First-principles data

PBE+D3(BJ) run on 2H-WSe2 (P6_3/mmc), +2% (0001) biaxial strain, out-of-plane dimension fixed (remark: without LO-TO splitting) finished: highest-frequency Γ mode without LO–TO splitting = 301 cm^-1 [expt.: unstrained WSe2 (P63/mmc): highest zone-centre phonon 310 cm⁻¹ (resonant Raman scattering)]
PBEsol+D3(BJ) run on ordered AlAs0.5Sb0.5 (R3m), [0001], [1-100] shear strain component = +2.4% (remark: without LO-TO splitting) finished: highest-frequency Γ mode without LO–TO splitting = 371 cm^-1
PET-OMat-S (machine-learned potential) run on LiFeSbO4 (Pnma) (remark: not the ground state; without LO-TO splitting) finished: highest-frequency Γ mode without LO–TO splitting = 759 cm^-1
PBE+D3(BJ) run on GaS, sheet, using the GaSe cell parameters (remark: without LO-TO splitting) finished: highest-frequency Γ mode without LO–TO splitting = 334 cm^-1
BLYP run on α-MoB2 (P6/mmm), (0001) plane strained biaxially by -3% (remark: without LO-TO splitting) finished: highest-frequency Γ mode without LO–TO splitting = 904 cm^-1
revPBE+D3(BJ) run on ZnCl2, sheet (remark: without LO-TO splitting) finished: highest-frequency Γ mode without LO–TO splitting = 278 cm^-1
PBEsol run on ZrSiC2 (P4/mmm) (remark: without LO-TO splitting) finished: highest-frequency Γ mode without LO–TO splitting = 658 cm^-1
PET-OMat-S (machine-learned potential) run on Fe3MnB2 (Fmm2) (remark: without LO-TO splitting) finished: highest-frequency Γ mode without LO–TO splitting = 563 cm^-1
PBE run on CuBiSCl2 (Cmcm), under uniaxial strain of -3% in the [010] direction (remark: without LO-TO splitting) finished: highest-frequency Γ mode without LO–TO splitting = 310 cm^-1
PBE run on NaAgO (I4/mmm) (remark: without LO-TO splitting) finished: highest-frequency Γ mode without LO–TO splitting = 482 cm^-1
MACE-MPA-0 (machine-learned potential) run on Pb3HfSn2O9 (Cmmm) (remark: without LO-TO splitting) finished: highest-frequency Γ mode without LO–TO splitting = 746 cm^-1
MACE-MPA-0+D3(BJ) (machine-learned potential) run on Ca3ZnO4 (Pm-3m) (remark: without LO-TO splitting) finished: highest-frequency Γ mode without LO–TO splitting = 417 cm^-1
GFN1-xTB (tight binding) run on AsGa3N4 (P3m1) (remark: without LO-TO splitting) finished: highest-frequency Γ mode without LO–TO splitting = 544 cm^-1
MACE-MPA-0 (machine-learned potential) run on ScFeO3 (R3m) (remark: without LO-TO splitting) finished: highest-frequency Γ mode without LO–TO splitting = 652 cm^-1
GFN1-xTB (tight binding) run on Ga4AlPAs4 (R3m) (remark: without LO-TO splitting) finished: highest-frequency Γ mode without LO–TO splitting = 339 cm^-1
PBEsol run on CsCl-type RbI (Pm-3m), +2% biaxial strain in the (001) plane, other dimensions held (remark: without LO-TO splitting) finished: highest-frequency Γ mode without LO–TO splitting = 55 cm^-1 [expt.: RbI (Fm-3m): highest zone-centre phonon 76 cm⁻¹ (film, far-infrared transmission)]
PBEsol run on LiBO2 (P21/c), at 6 GPa (remark: without LO-TO splitting) finished: highest-frequency Γ mode without LO–TO splitting = 1469 cm^-1
PBEsol run on YB6 (Pm-3m) (remark: without LO-TO splitting) finished: highest-frequency Γ mode without LO–TO splitting = 1367 cm^-1
PBEsol run on ordered Hf0.75Zr0.25O2 (P-42m) (remark: without LO-TO splitting) finished: highest-frequency Γ mode without LO–TO splitting = 718 cm^-1
SevenNet-l3i5 (machine-learned potential) run on CoIrNi2Si4 (Pm) (remark: without LO-TO splitting) finished: highest-frequency Γ mode without LO–TO splitting = 399 cm^-1
MACE-MPA-0 (machine-learned potential) run on cubic BaMoO3, (110) plane strained biaxially by +2% (remark: without LO-TO splitting) finished: highest-frequency Γ mode without LO–TO splitting = 430 cm^-1
EAM (force field) run on AgAu3 (Pm-3m), using the CuAu3 cell parameters (remark: without LO-TO splitting) finished: highest-frequency Γ mode without LO–TO splitting = 176 cm^-1
PBEsol run on cubic CdO2 (Pa-3) (remark: without LO-TO splitting) finished: highest-frequency Γ mode without LO–TO splitting = 865 cm^-1
MACE-MPA-0 (machine-learned potential) run on SrSc2TiO6 (P4/mmm) (remark: without LO-TO splitting) finished: highest-frequency Γ mode without LO–TO splitting = 789 cm^-1